First-principles data

[MACE-MPA-0 (machine-learned potential)] Pb1 Si3 Sn4 [Amm2]: arithmetic mean of the Voigt and Reuss shear moduli = 9.73 GPa, VRH Young's modulus = 27.12 GPa, Poisson's ratio from the Hill-averaged bulk and shear moduli = 0.394, polycrystalline longitudinal elastic wave velocity vl = 3.231 km s⁻¹, polycrystalline transverse sound velocity = 1.351 km s⁻¹, elastic Debye temperature θD = 146.7 K
[PBEsol] TiMn2 [Fd-3m], spins parallel: mean atomic volume = 12.2 Å3/atom [experimental value: TiMn2 (P63/mmc): volume 13.27 Å³/atom (diffraction)]
[HSE06+D3(BJ)] F4 O2 Os1 [P6₁]: electron effective mass = 4.53 m0
[r²SCAN] SrHfSe₃ (strontium hafnium selenide) [Cmcm]: enthalpy of formation = -1.81 eV/atom
[SG4] Ag5 La1 Se4 [C2/m], biaxially strained by +1.6% in the (100) plane, cell otherwise fixed: strain energy = 4.456 meV atom⁻¹, mean in-plane normal stress in the tension-positive convention = 1.918 GPa
[SCAN] HfZrSi2 [P4/mmm], +3% uniaxial strain along [100]: density of electronic states g(E) within roughly 0.2 eV on either side of the Fermi level = 0.202 states/eV per atom, mean magnitude of the group velocity on the Fermi surface = 4.233 10⁵ m/s, strain energy = 4.101 meV atom⁻¹, tension-positive uniaxial stress = 2.475 GPa
[LAK] PtAg3Ga4 [R3]: density of electronic states g(E) within roughly 0.2 eV on either side of the Fermi level = 0.341 states/eV per atom
[SevenNet-0 (machine-learned potential)] ordered In₀.₅Al₀.₅Te [R3̄m]: mean atomic volume = 29.5 Å3/atom
[PBEsol] Al5 As1 N3 P1 [R3m]: mean atomic volume = 14.0 Å3/atom
[PBEsol] Co3 Ga2 Mn1 [P3̄m1]: net magnetization = 0.72 μB per atom
[PBEsol] Ag1 Au2 Pb1 [Cmc2₁], lattice fixed to that of AgAu₂Sn (remark: doubtful): density of electronic states g(E) within roughly 0.2 eV on either side of the Fermi level = 0.369 states/eV per atom
[r2SCANh] Ca2LaInS4 [Imma], Imma order with 46% unlike pairs: calculated Eg = 0.64 eV
[PBEsol] Ni2 Pt5 [I4/mmm], uniaxial ε_[110] = +1.5%, ε⊥ = 0: net magnetization = 0.23 μB per atom
[r²SCAN] In2Al2NAs3 [Amm2], +2.25% shear strain between [100] and [001]: ⟨dNN⟩ = 2.260 Å, minimum distance from As to its nearest neighbors = 2.443 Å, maximum distance from As to its first-shell neighbors = 2.669 Å
[rSCAN] Sr4Hf3O10 [I4/mmm], at 5 GPa: calculated Eg = 4.32 eV
[B3LYP] cubic perovskite lithium tantalate: compression modulus = 208 GPa [experimental value: LiTaO3 (trigonal, R3c): bulk modulus 126.36 GPa (298 K, Hill average of measured adiabatic single-crystal elastic constants)]